* gallium aluminum selenide GaAlSe3 in No. 164: r2SCAN+rVV10 calculated band gap 1.41 eV
* Tm-Ag-Sn compound TmAgSn in No. 216: r2SCAN+rVV10 mean atomic volume 24.0 Å³ per atom
* Sm2GeO5 in No. 15: r2SCAN (remark: 4f levels left out) calculated band gap 4.68 eV
* marcasite-type OsAs2, (001) slab: r2SCAN surface energy σ 1.74 J m-2
* beryllium gallium fluoride Be2GaF7 in No. 148: DD-RSH-CAM with spin-orbit coupling calculated band gap 14.98 eV
* AlTeI in Pnma: HSE06 calculated smallest valence-to-conduction band separation at the same k-point 2.32 eV
* cesium mercury antimonide CsHgSb in No. 139: GLLB-SC calculated offset of the lowest direct bandgap above the fundamental bandgap with the GLLB-SC functional 0.40 eV
* SrTa2O6 in Amm2: G₀W₀@r2SCAN, with spin-orbit coupling where it matters, at 300 K electron DOS effective mass (G0W0) 1.69 m_0
* Ti-Ir-Be compound TiIr2Be in No. 225: PBEsol mean atomic volume 12.8 Å³ per atom
* ScHf2B2N2 in No. 194, spin-orbit: if heavy: Ziman's formula (on r2SCAN's electron-phonon coupling, with PBEsol's spin-orbit correction) (1/ρ)(dρ/dT) of the phonon-limited resistivity at 300 K in r2SCAN with any SOC correction 0.457 % per K
* scandium zirconium phosphide Sc4ZrP5 in No. 194: PBEsol E_form -1.53 eV per atom
* Ti-Zn-Sn compound TiZn2Sn in No. 123, (001) slab: r2SCAN surface energy σ 1.16 J m-2
* cadmium nickel oxide Cd2NiO4 in No. 12: r2SCAN+U E_form -1.03 eV per atom
* VSiF8 in No. 53: r2SCAN+U+rVV10 magnetization M 0.00 μB/atom
* Ba-Ga compound BaGa4 in No. 139, (101) slab: r2SCAN+rVV10 work function φ 2.53 eV
* manganese palladium oxide MnPdO4 in No. 13: HSE06, on the structure from r2SCAN+U high-frequency dielectric constant (HSE06) 9.63
* W2Si3O12 in No. 1: r2SCAN incompressibility 29 GPa
* Zr-Mo compound Zr4Mo in No. 87: r2SCAN magnetization M 0.00 μB/atom
* Mg3Ir2 in I4/mmm: PBEsol mean atomic volume 15.6 Å³ per atom
* yttrium bismuth titanium telluride Y4BiTiTe4 in No. 87: r2SCAN mean atomic volume 29.0 Å³ per atom
* GaSe (gallium(II) selenide) in No. 166: HSE06 mean atomic volume 34.9 Å³ per atom [lab value: GaSe (P63/mmc): volume 24.13 Å³/atom (diffraction)]
* (OF2)(PF5) in No. 6: r2SCAN+rVV10 modulus of rigidity (G) 4 GPa, modulus of elasticity 11 GPa
* Al5CN4 in No. 160, (01-12) slab: r2SCAN surface energy σ 1.96 J m-2
* TaCu3 in P4/nmm: r2SCAN mean atomic volume 13.2 Å³ per atom